Computed values

Q: What does HSE12s+SOC give for C4 Hf2 Nb1 Ta1 [Cmmm]?
A: The calculated energy gap is 0.00 eV.

Task: estimate the PBEsol result for Al1 N4 Sc3 [Pm-3m] (under 6 GPa).
Answer: calculated energy gap 0.23 eV

Q: What does vdW-DF-cx give for Ge1 Li2 Se1 Te1 [P2₁/m]?
A: The calculated energy gap is 0.99 eV.

Task: estimate the optPBE-vdW result for B2 RhAl [Pm-3m] (+2% (111) biaxial strain, out-of-plane dimension fixed).
Answer: calculated energy gap 0.00 eV

Task: estimate the PBE0-1/3 result for pyrite-type MgSe₂.
Answer: calculated energy gap 3.97 eV

Task: estimate the B3PW91 result for Ca2 S1 Se1 [P4/mmm] (fixed Sr₂SSe cell).
Answer: calculated energy gap 3.90 eV

Q: What does TASK give for Cs2 Mg2 S4 Sr1 [C2/m]?
A: The calculated energy gap is 4.90 eV.

Measurements on Pd1 Sn2 (I41/acd) find a band gap of 0 eV (a metal, no gap).
Q: What does vdW-DF2 give for Pd1 Sn2 [Fm-3m]?
A: The calculated energy gap is 0.00 eV.

Q: What does HSE06 give for Cl6 Na1 Rb1 Te1 [P312]?
A: The calculated energy gap is 3.95 eV.

Task: estimate the rev-vdW-DF2 result for C2 Ge3 Si1 [Imm2].
Answer: calculated energy gap 0.00 eV

Experiment gives unstrained LiNbO3 (R3c) an optical gap of 3.7 eV (single crystal).
Q: What does HSE06 give for ferroelectric LiNbO₃ [R3c] (biaxially strained by -0.5% in the (0001) plane)?
A: The calculated energy gap is 5.04 eV.

Task: estimate the HISS result for MnRe3Ga4Si4 [I4mm].
Answer: calculated energy gap 1.10 eV

When GeSb4Te7 (amorphous) is measured, the optical gap is 0.5 eV (film, optical transmission).
Q: What does SCAN give for hexagonal GeSb4Te7 [P-3m1] (+2.4% uniaxial strain along [1-100]) (remark: doubtful: the gap is so narrow that the bands may be crossed or inverted)?
A: The calculated energy gap is 0.10 eV.

Q: What does HSE06 give for Rb2KTeH [P4/mmm] (+3% uniaxial strain along [100], other dimensions held)?
A: The calculated energy gap is 3.18 eV.

Q: What does r2SCAN give for Ga3 Mg1 Pt1 [I4mm]?
A: The calculated energy gap is 0.00 eV.

Task: estimate the r2SCAN result for Zn2AsBr [P-4m2] (on the lattice of Zn2PBr).
Answer: calculated energy gap 1.53 eV